DFT results

* diopside (calcium magnesium metasilicate): r2SCAN+D4 static dielectric constant κ 8.0 [measured: static permittivity 8.3 (monoclinic C2/c, ceramic, at 8-12 GHz, corrected for porosity)]
* InI (space group Cmcm): BLYP (remark: it relaxed far from the starting structure) static dielectric constant κ 26.6 [measured: static permittivity 26 (orthorhombic, 298 K)]
* spinel sodium tungstate: HSE06 static dielectric constant κ 6.1 [measured: static permittivity 5.7 (ceramic, microwave frequency, cold sintered, optimised sintering and heat treatment)]
* BaDy2CuO5 (space group Pnma): revPBE static dielectric constant κ 24.5 [measured: static permittivity 14.9 (ceramic, at 10.56 GHz)]
* NdPO4 (space group P21/c): r²SCAN static dielectric constant κ 10.8 [measured: static permittivity 10.3 (ceramic, microwave frequency)]
* gamma-copper(I) bromide (space group F-43m, no. 216): LDA static dielectric constant κ 8.4 [measured: static permittivity 7.9 (300 K)]
* dolomite CaMg(CO3)2 (space group R-3): r2SCANh static dielectric constant κ 7.3 [measured: static permittivity 6.8 (dolomite, at GHz frequency)]
* chalcopyrite CuGaS2 (space group I-42d): revPBE+D3 static dielectric constant κ 10.4 [measured: static permittivity 7.6]
* perovskite yttrium orthoferrite: revPBE+D3 static dielectric constant κ 47.2
* DyFeO3 (space group Pnma): PBE0 static dielectric constant κ 25.6 [measured: static permittivity 24.2 (along b, 2 K, LCR meter at 27 kHz)]
* wurtzite cadmium selenide: r2SCAN+rVV10 static dielectric constant κ 9.7 [measured: static permittivity 10.6 (wurtzite, 300 K)]
* cubic double perovskite barium zinc tungstate: RPBE static dielectric constant κ 59.7 [measured: static permittivity 28.1 (ceramic, at 8 GHz, sintered at 1340 C)]
* orthorhombic lithium magnesium phosphate (space group Pnma, no. 62): revPBE static dielectric constant κ 8.8 [measured: static permittivity 6.4 (ceramic, microwave, sintered at 950 C for 2 h)]
* α-lithium orthoborate: r2SCAN0 static dielectric constant κ 6.4 [measured: static permittivity 5 (ceramic, microwave frequency)]
* cubic bismuth germanate (space group I-43d, no. 220): r2SCAN+D4 static dielectric constant κ 15.6 [measured: static permittivity 16.3]
* AgI (space group F-43m): PBE0 static dielectric constant κ 6.4 [measured: static permittivity 10 (sphalerite)]
* Gd-211 (Gd211): B3LYP static dielectric constant κ 22.3 [measured: static permittivity 16 (ceramic, microwave frequency)]
* ilmenite-type cobalt titanate: r2SCAN+rVV10, with HSE06's ε∞ static dielectric constant κ 20.1 [measured: static permittivity 19.5 (ceramic, microwave frequency)]
* alpha-sodium molybdate: PBE0 static dielectric constant κ 6.5 [measured: static permittivity 4.1 (ceramic, microwave, 13.394 GHz)]
* B1 sodium bromide: PBEsol static dielectric constant κ 6.5 [measured: static permittivity 6.34 (NaCl structure, 283 K, at 1 MHz)]
* NaCl-type cesium fluoride: B3LYP static dielectric constant κ 10.0 [measured: static permittivity 8.08 (NaCl structure, 300 K, 500 Hz to 20 MHz)]
* B3 beryllium telluride: HSE06 static dielectric constant κ 8.0
* tetragonal scheelite BiVO4 (space group I41/a): r2SCAN+D4 static dielectric constant κ 65.8 [measured: BiVO4 (C2/c): static permittivity 68 (polycrystal, microwave measurement at 5 GHz)]
* monoclinic zinc tungstate (space group P2/c, no. 13): HSE06 static dielectric constant κ 18.4 [measured: static permittivity 15 (microwave permittivity)]